Compound & Space group & System & Method & Remark & Result & expt. \\
\hline
CaLuCuSe₃ & Cmcm, orthorhombic & - & HSE06 & - & calculated direct band gap 2.20 eV; density 6.26 g/cm³; formation energy ΔE_cp relative to the most competing phases -3 meV per atom & - \\
Cs₂CeI₆ & P4/mnc, tetragonal & nonmagnetic calculation & PBE & - & calculated direct band gap 0.85 eV & - \\
LaLu₂O₃F₃ & Cm, monoclinic & - & HSE06 & - & calculated direct band gap 6.34 eV; density 8.02 g/cm³; formation energy ΔE_cp relative to the most competing phases 67 meV per atom & - \\
AgAlS₂ & R3̄m, rhombohedral & - & HSEsol & - & calculated direct band gap 2.00 eV; density 4.90 g/cm³; formation energy ΔE_cp relative to the most competing phases 88 meV per atom & AgAlS2 (I-42d): band gap = 3.13 eV (single crystal, room-temperature gap); AgAlS2 (chalcopyrite, I-42d): density = 3.94 g/cm³ \\
Ni(SH)₂ & R3̄, rhombohedral & - & HSE06 & - & calculated direct band gap 2.64 eV & - \\
rocksalt LuN & - & - & HSE06 & - & calculated direct band gap 1.58 eV & smallest direct gap = 1.6 eV (optical interband edge) \\
Cs₃TaTe₄ & R3c, rhombohedral & - & HSE06 & - & calculated direct band gap 2.30 eV & - \\
orthorhombic LuAlO₃ & - & - & PBE & - & calculated direct band gap 5.63 eV & - \\
RuAsTe & P2₁/c, monoclinic & - & r2SCAN & - & calculated direct band gap 1.37 eV & - \\
CrRh2VO6 & Pc & - & r2SCAN+U & - & calculated direct band gap 1.07 eV & - \\
Na₂NiGaF₇ & Imma, orthorhombic & - & r2SCAN+U & - & calculated direct band gap 4.90 eV & - \\
TmAgSn₂Te₄ & Cmmm, orthorhombic & - & HSEsol & 4f levels left out & calculated direct band gap 0.39 eV & - \\